Calculated properties

| crystal | symmetry | system | theory | remark | result | experimental value |
|---|---|---|---|---|---|---|
| ordered AlP0.5Sb0.5 | P3m1, #156 | - | PBEsol0 | - | calculated minimum direct energy gap 1.319 eV | - |
| cubic SrTiO3 | Pm-3m | at 1.5 GPa | GW (G0W0@PBE) | - | calculated band gap 3.33 eV | SrTiO3 (Pm-3m) at ambient pressure: band gap 3.2 eV (powder, photoelectrochemical photocurrent spectrum) |
| wurtzite cadmium selenide | P6_3mc, #186 | - | r²SCAN | - | formation energy from the elements -0.75 eV atom⁻¹ | formation enthalpy -144 kJ/mol (at 298 K, from vapour pressures and emf measurements) |
| CdZnSeTe | R3m | +2.4% biaxial strain in the (10-10) plane, other dimensions held | HSE | doubtful: the step to a band edge, which was taken from another method's bands, may not hold here | calculated band gap 0.65 eV | - |
| Ga3P2As | I-4m2 | - | GFN1-xTB (tight binding) | - | c44 44.40 GPa; isotropic Poisson ratio (VRH) 0.271; HV (empirical estimate) 5.333 GPa; isotropic aggregate VP 5.189 km s⁻¹; vt (polycrystal) 2.910 km s⁻¹; Debye temperature from elastic constants 339.2 K | - |
| Cu4As2Se | P-6m2, #187 | - | GGA-PBEsol | - | formation energy from the elements 0.26 eV atom⁻¹ | - |
| Ta6RhPt | P4/mmm | on the lattice of W6RhPt | r²SCAN | - | density of states within about 0.2 eV of the Fermi energy 0.923 states/eV per atom | - |
| YLuO3 | I4/mcm, #140 | cell parameters taken from LaLuO3 | PBE0 | - | calculated minimum direct energy gap 4.667 eV | - |
| zincblende aluminum antimonide | - | - | PW91 | - | formation energy from the elements -0.22 eV atom⁻¹ | formation enthalpy -50.2 kJ/mol (cubic, 298 K) |
| strontium magnesium tungstate | I4/m, #87 | uniaxially strained by -0.8% along [001] | GGA-PBEsol | doubtful | hole conductivity effective mass (directional harmonic mean) 1.869 mₑ | - |
| pre-perovskite lead titanate | - | -1.5% biaxial strain parallel to (110) | GGA-PBE | - | c-axis lattice parameter 3.737 Å; crystallographic density Dx 6.704 g cm⁻³; average nearest-neighbour interatomic distance 1.924 Å; shortest center-to-vertex distance in the Ti coordination polyhedron 1.772 Å; longest Ti–X distance (X = first-shell neighbor) 1.943 Å; out-of-plane strain normal to (110) 1.231 % | unstrained PbTiO3 (I4/m): a = 12.385, c = 3.82 Å (293 K, synchrotron powder diffraction); unstrained PbTiO3 (P4mm): density 7.9 g/cm³ (single crystal) |
| CrPCl | - | two-dimensional crystal, +1% in-plane uniaxial strain perpendicular to the shortest lattice vector | HSEsol | - | calculated band gap 1.67 eV | - |